Simulation summary

Calculations on Cs2AgBiCl6 in I4/m with PET-OMAD-S (machine-learned potential) (remark: without LO-TO splitting) yield a highest zone-center phonon frequency of 272 cm-1. In experiments on Cs2AgBiCl6 (Fm-3m), the highest zone-centre phonon is 280 cm⁻¹ (single crystal, Raman spectroscopy at 532 nm). With PBEsol, we obtain for BaRuZnP in P4/nmm (remark: without LO-TO splitting) a highest zone-center phonon frequency of 381 cm-1. With PBEsol, we obtain for VNi2Zn in P4/mmm (remark: without LO-TO splitting) a highest zone-center phonon frequency of 306 cm-1. Calculations on RuCo4Ni3 in Pmm2 with PET-OMat-S (machine-learned potential) (remark: without LO-TO splitting) yield a highest zone-center phonon frequency of 264 cm-1. Calculations on SrZnSb2 in I4/mmm with PET-OMat-S (machine-learned potential) (remark: without LO-TO splitting) yield a highest zone-center phonon frequency of 176 cm-1. With PBEsol, we obtain for Hf6Zr2N in Fm-3m (remark: without LO-TO splitting) a highest zone-center phonon frequency of 491 cm-1. Calculations on Mn5Co in Cmmm with MEAM (force field) (remark: without LO-TO splitting) yield a highest zone-center phonon frequency of 212 cm-1. Calculations on Nb4GeC2Sb in P-6m2 with PET-OMAD-S (machine-learned potential) (remark: without LO-TO splitting) yield a highest zone-center phonon frequency of 607 cm-1.